First-principles data

crystal  space group  system  functional  remark  calculated band gap E_g [eV]  expt.
Ir2RhCo3  P3m1  (11-20) surface, 6.6 Å film  HSE06  -  0.00  -
Na2Li2SrP2  R-3m  -  HSE06  -  1.78  -
lanthanum platinum phosphide (La₃Pt₃P₂)  Cmcm  (110) surface plane, 7.8 Å thick layer  r²SCAN+SOC  -  0.00  -
Ta-Ru-Al compound Ta₄Ru₃Al  P4/mmm  -  HSE06  -  0.00  -
scandium bismuth selenide (Sc₅Bi₄Se)  -  (001)-oriented film, film thickness ~15 Å, plane indexed on the ordered lattice, Sb replacing the outermost Bi atoms  HSE06  -  0.00  -
Mg-Pd-Au compound Mg₂Pd₅Au₅  C2/m  -  MS-PBEl  -  0.00  -
niobium gallium antimonide (Nb₄GaSb₂)  I4/mcm  (101) surface plane, 11.2 Å thick layer  HISS  -  0.00  -
niobium manganese silicide (Nb₂MnSi₂)  P4/mbm  -  HISS  not the ground state  0.00  -
ordered SnAs₀.₈P₀.₂  I4/mmm  -  HISS  -  0.00  -
cesium rubidium potassium antimonide (Cs₃RbK₂Sb₂)  P3m1  -  sX-LDA  -  0.40  -
yttrium hafnium phosphide (YHfP₂)  R-3m  (11-20) surface plane, 3.8 Å thick layer  HSE06  -  0.00  -
magnesium platinum gallium germanide (Mg₄Pt₂GaGe)  P-6m2  (11-20) surface plane, 10.9 Å thick layer  r2SCAN  -  0.00  -
(001) alpha-Cu₃V₂O₈ surface  -  6.1 Å thick layer  PBEsol  -  0.00  bulk Cu3V2O8 (P-1): band gap 2.18 eV (powder, diffuse reflectance)
tantalum copper germanide (Ta₅Cu₄Ge₄)  I4/m  (101) surface plane, 10.3 Å thick layer  HSE06  -  0.00  -
(10-10) Na3As-type Na₃P surface  -  4.3 Å thick layer  PBEsol  doubtful: the gap is so narrow that the bands may be crossed or inverted  0.07  -
Ti-Co-Ir compound Ti₄CoIr₃  Cmmm  -  HSE12  -  0.00  -